Calculated properties

Q: What does RPBE give for KTP-type TlTiO(PO4)?
A: The a is 13.313 Å, the unit-cell parameter b is 6.668 Å and the lattice constant c is 10.815 Å.
Experimentally, TlTiO(PO4) (Pna21) has a = 12.906, b = 6.468, c = 10.519 Å (293 K, diffraction, on the paper's own axes).